Simulation summary

Calculations on InTe (indium monotelluride) (R3m) with PBEsol+D3 yield a computed Eg (direct) of 0.148 eV. Experiment gives InTe (tetragonal TlSe-type, I4/mcm) a band gap of 0.4 eV (77 K, scanning tunnelling spectroscopy).

With HSE06@PBE, we obtain for SnSi₅C₆ (Cm) a computed Eg (direct) of 3.256 eV.

With HSE06@PBE, we obtain for the magnesium cadmium sulfide MgCdS₂ (P3m1) (cell parameters taken from MgCdSe₂) a computed Eg (direct) of 2.374 eV.

With rev-vdW-DF2, we obtain for a sheet of GeSb₂Te₄ (GST124) a computed Eg (direct) of 0.567 eV.

With rev-vdW-DF2, we obtain for cubic diamond (carbon) a computed Eg (direct) of 5.619 eV. In experiments on it, the smallest direct gap is 7.3 eV (diamond, 298 K).

With GW (G₀W₀@LDA), we obtain for the titanium zirconium oxide TiZrO₄ (Cmmm) a computed Eg (direct) of 3.827 eV. When TiZrO4 (alloy, Pbcn) is measured, the band gap is 3.65 eV (diffuse reflectance at room temperature).

Calculations on Ge2Bi2SeTe4 (Cm) (+3% biaxial strain in the (001) plane, other dimensions held) with HSE06@PBE yield a computed Eg (direct) of 0.525 eV.

With HSE06@PBE, we obtain for a sheet of molybdenum tungsten telluride MoWTe₄ a computed Eg (direct) of 1.732 eV.

Calculations on the rubidium titanium selenide Rb₄TiSe₄ (P-43m) (cell parameters taken from Cs₄TiSe₄) with hybrid DFT (HSE06) yield a computed Eg (direct) of 3.257 eV.

With GW (G₀W₀@PBE), we obtain for half-Heusler TiPtSn (biaxial ε∥ = -3%, (001) plane) a computed Eg (direct) of 1.825 eV.

Calculations on B2 cesium chloride with WC+SOC yield a computed Eg (direct) of 4.790 eV. As measured, CsCl (Pm-3m) has a band gap of 8.3 eV (CsCl type, mostly low-temperature values).

With rSCAN, we obtain for a sheet of CdSeMoO₆ (-1.5% in-plane biaxial strain) a computed Eg (direct) of 3.807 eV.

Calculations on GeSi₅C₆ (P31m) (cell parameters taken from SnSi₅C₆) with PBE0@PBE yield a computed Eg (direct) of 3.950 eV.

Calculations on SnS₂ (tin(IV) sulfide) (Fd-3m) ((001) plane strained biaxially by +2.25%, remaining dimensions unchanged) with DFT-PBE yield a computed Eg (direct) of 1.205 eV. As measured, unstrained SnS2 (P-3m1) has a smallest direct gap of 2.88 eV (optical measurement).

Calculations on Bi2O2Se (I4/mmm) (-1.6% uniaxial strain along [001]) with HSE06@PBE yield a computed Eg (direct) of 2.199 eV.

Calculations on Cd₅HgSe₃Te₃ (Cm) (+1% axial strain along [100] at fixed cross-section) with DFT (r2SCAN) yield a computed Eg (direct) of 0.285 eV.

With GLLB-SC, we obtain for GeSi₂O₆ (C2) (biaxial ε∥ = -2.4%, (001) plane) a computed Eg (direct) of 8.258 eV.

With HSE06@PBE, we obtain for corundum-type In2O3 (R-3c) a computed Eg (direct) of 2.458 eV. When In2O3 (cubic bixbyite, Ia-3) is measured, the band gap is 2.7 eV (single crystal, photoemission).

With DFT (r2SCAN), we obtain for NaClF₂ (R-3m) a computed Eg (direct) of 3.843 eV.

With PW91, we obtain for a sheet of SnSb₂Te₄ (+1.2% in-plane biaxial strain) a computed Eg (direct) of 0.833 eV.

Calculations on the magnesium zinc cadmium selenide Mg₃Zn₂Cd₃Se₈ (Pm) (cell parameters taken from Mg₃Zn₂Cd₃S₈) with HSE06@PBE yield a computed Eg (direct) of 1.968 eV.

With PBE0@PBE, we obtain for LiBiO3 (R-3c) (at 5 GPa) a computed Eg (direct) of 2.752 eV. Experiment gives LiBiO3 (Pccn) at ambient pressure an optical gap of 1.8 eV (diffuse reflectance).

With PBE0, we obtain for TiGe2O6 (C2) (+2.25% biaxial strain in the (001) plane) a computed Eg (direct) of 6.800 eV.

Calculations on Cd₂SSe (P3m1) (biaxial ε∥ = -1.2%, (0001) plane) with DFT (LDA) yield a computed Eg (direct) of 0.379 eV.

With DFT-PBE, we obtain for Ag₄GeCS₆ (Cm) a computed Eg (direct) of 0.628 eV.

With hybrid DFT (HSE06), we obtain for the gallium aluminum phosphide Ga₃Al₂P₅ (R3m) (cell parameters taken from Ga₃Al₂As₅) a computed Eg (direct) of 2.134 eV.

Calculations on BCl₃ (trichloroborane) (P6₃/m) with DFT-PBE yield a computed Eg (direct) of 1.731 eV.

With BLYP, we obtain for AlBN₂ (P3m1) (+2.4% axial strain along [0001] at fixed cross-section) a computed Eg (direct) of 4.902 eV.

With WC, we obtain for chalcopyrite MgSiAs2 (I-42d) a computed Eg (direct) of 1.236 eV. In the lab, it shows a band gap of 1.83 eV.

With PBE0@PBE, we obtain for Cs2GeF6 (Fm-3m) a computed Eg (direct) of 9.443 eV.

Calculations on CdGe₂HfO₅ (P3m1) with DFT (r2SCAN) (remark: doubtful: the gap is so narrow that the bands may be crossed or inverted) yield a computed Eg (direct) of 0.287 eV.

Calculations on a sheet of In2SeS (+1.2% biaxial strain in its plane) with DFT-PBEsol yield a computed Eg (direct) of 1.671 eV.